Within DFT (PBE), a (0001) slab of Co (thickness t ≈ 14 Å) is found to have a N(E) within ~0.2 eV of E_F of 0.901 states/eV per atom, a spin polarisation of the electronic states near the Fermi level of -66.30 % and a largest local spin magnetic moment μ_spin of 1.736 μB. a (112̄0)-oriented Ca₂Zn₂S₃Se surface (space group P3m1) (d_slab = 6.3 Å) was studied in DFT-LDA, where its electron affinity (EA) equals 3.2 eV. Zn substituting for Al (site 3 of 4) in Al4TeSeS2 (space group P3m1) (1 in 16) was studied in HSE06 hybrid DFT, where its calculated widest band gap in the vicinity of the Fermi level equals 0.441 eV and its calculated energy separation between the highest filled and lowest empty states equals 0.000 eV. Within DFT (PBEsol), TaWN₂ (space group P3m1) is found to have a lattice parameter a of 3.029 Å, a unit cell dimension c of 6.169 Å, a volumetric mass density of 13.30 g cm⁻³, an average nearest-neighbor distance of 1.965 Å and a minimum interatomic distance of 1.950 Å. a (010)-oriented Ga₃AlP₃As surface (space group Cm) (d_slab = 3.9 Å) was studied in HSE06@PBE, where its electron affinity (EA) equals 3.4 eV. Ba₃SrSn₄O₁₂ (space group P4̄2m) was studied in PW91 (remark: doubtful: it includes the strain energy of another functional's geometry), where its E_mix (ref. SrSnO₃ and BaSnO₃, both I4/mcm) equals 4.312 meV/atom. Within DFT (PBE), Cd substituting for Ag (next to 1 Ag, 7 Cu and 4 Sn) in AuAg3Cu8Sn4 (space group Cm) (1 in 6) is found to have a lattice parameter a of 11.66 Å, a b lattice parameter of 8.885 Å, a unit cell dimension c of 5.871 Å, a mean distance between the dopant and its 12 nearest neighbours of 2.928 Å and a volumetric strain based on volume per atom of 0.984 %. Within HSE06 hybrid DFT, a 2D slab of SnBiSbTe₄ (space group R3m) (1L nanosheet) is found to have a calculated bandgap energy of 0.9 eV. Sr₃Ca₅In₂Bi₂ (space group Fmm2) was studied in PET-OMat-S (machine-learned potential), where its formation energy per atom equals -0.5 eV per atom. Within r2SCAN+SOC, a substitutional Ga impurity at the Ge site in Zn₂SnGeN₄ (space group Pc) (1 of 4 replaced) is found to have a substitution energy E_sub of 1.2 eV. a (001)-oriented NaSb surface (space group P2₁/c) (d_slab = 16.7 Å) was studied in PET-MAD-S 1.6+D3(BJ) (machine-learned potential), where its surface energy equals 0.4 J/m2. The (100) surface of CoCuAl2 (space group Pmn21) (8.2 Å film) was studied in MACE-MPA-0 (machine-learned potential), where its surface energy equals 1.4 J/m2. Within DFT-LDA, willemite-II Si3N4 (space group I-43d) (remark: doubtful) is found to have a hole eff. mass (directional harmonic avg.) of 1.308 m0. Within B3LYP, the neutral Al vacancy (site 5 of 8) in Al₈P₇As (space group R3m) (48 atoms per supercell) (remark: doubtful: the moment doesn't fit the electron count, so bands are partly filled on this k-mesh) is found to have a calculated widest band gap in the vicinity of the Fermi level of 1.345 eV, a calculated energy separation between the highest filled and lowest empty states of 0.000 eV, a total magnetic moment per cell of 2 μB and a largest local spin magnetic moment μ_spin of 0.298 μB. The neutral Mg vacancy (site 3 of 3) in Mg₄SnSi₃N₈ (space group C2) (relative to the pure elements, supercell of 32 atoms) was studied in DFT (PBE), where its formation energy equals 6.0 eV. A 2D slab of BiSbTe₃ (space group P2₁/m) (1L nanosheet) was studied in RPBE+D3(BJ), where its calculated bandgap energy equals 0.9 eV. Within DFT (PBEsol), Ti₃VO₈ (space group C2/m) is found to have a mean Ti–neighbor distance (6 nearest neighbors) of 1.953 Å. Within r2SCAN meta-GGA, the neutral S vacancy (next to 3 Cd and 1 Hg) in CdHgZnS₃ (space group P3m1) (+2% biaxial strain in the (0001) plane of the ordered structure, 24-atom supercell, referenced to the pure elements) (remark: doubtful: it includes the strain energy of another functional's geometry) is found to have a formation energy of 2.3 eV. A substitutional Sn impurity at the Al site (next to 1 Al and 3 S) in Al₂SeS (space group P6̄m2) (1 of 16 replaced) was studied in DFT-LDA (remark: doubtful: it includes the strain energy of another functional's geometry), where its substitution energy E_sub equals 1.7 eV. YIn₂Ga₉N₁₂ (space group P1) was studied in GFN1-xTB (tight binding), where its maximum zone-centre phonon frequency ω_max of the modelled cell equals 544.2 cm⁻¹ and its E_mix (ref. InGa₃N₄ and YGa₃N₄, both Pm) equals -53.54 meV/atom. Na2AgSb (space group Cmcm) was studied in PET-MAD-S 1.6 (machine-learned potential), where its formation energy per atom equals -0.4 eV per atom. A 2D slab of BiTeI (space group P3m1) (3 layers thick) was studied in r2SCAN+SOC (remark: doubtful: the gap is so narrow that the bands may be crossed or inverted), where its calculated bandgap energy equals 0.0 eV. Measurements on bulk BiTeI (P3m1) find an optical gap of 0.39 eV (295 K, absorption). The neutral N vacancy (site 5 of 8) in Si₅GeN₈ (space group Pm) (relative to the pure elements, supercell of 28 atoms) was studied in DFT (PBE), where its formation energy equals 5.2 eV. The neutral Si vacancy in SiC (space group I4̄m2) (+1% biaxial (001) strain, 32-atom supercell, Si-rich conditions) was studied in SevenNet-0 (machine-learned potential), where its formation energy equals 7.8 eV. a (110)-oriented Pb₂SSe surface (space group P4mm) (d_slab = 9.2 Å) was studied in DFT-LDA, where its calculated bandgap energy equals 0.7 eV. In the lab, bulk PbS0.5Se0.5 (alloy, Fm-3m) shows a band gap of 0.33 eV (300 K). Within DFT (PBEsol), ScMgAlO₄ (space group Imma) is found to have a V/N of 11 Å³ per atom. TaNb₃N₄ (space group Imm2) was studied in DFT-LDA (remark: doubtful: it includes the strain energy of another functional's geometry), where its formation energy per atom equals -1.5 eV per atom. A neutral Ge self-interstitial in Ge₅Si₃ (space group Cm) (Si-rich limit, 32-atom supercell) was studied in r2SCAN meta-GGA (remark: doubtful), where its formation energy equals 3.6 eV. Within DFT (PBEsol), a (001)-oriented BaNi₂As₂ surface (space group C2/m) (d_slab = 7.8 Å) is found to have an average nearest-neighbor distance of 2.478 Å, a height difference between the highest and lowest nuclei in the film of 6.639 Å and a minimum interatomic distance of 2.280 Å. C substituting for N in Ca3AuN (space group Pm-3m) (14.3% C) was studied in DFT (PBEsol), where its N(E) within ~0.4 eV of E_F equals 0.540 states/eV per atom. Within HSE06@PBE, a (101̄0)-oriented ZnO surface (d_slab = 8.5 Å) is found to have a calculated bandgap energy of 2.6 eV. Experiment gives bulk ZnO (wurtzite, P63mc) a band gap of 3.2 eV. Within DFT (PBE), a substitutional P impurity at the Se site (site 2 of 2) in Zn₃S₂Se (space group Cm) (1 of 6 replaced) is found to have a substitution energy E_sub of 1.9 eV.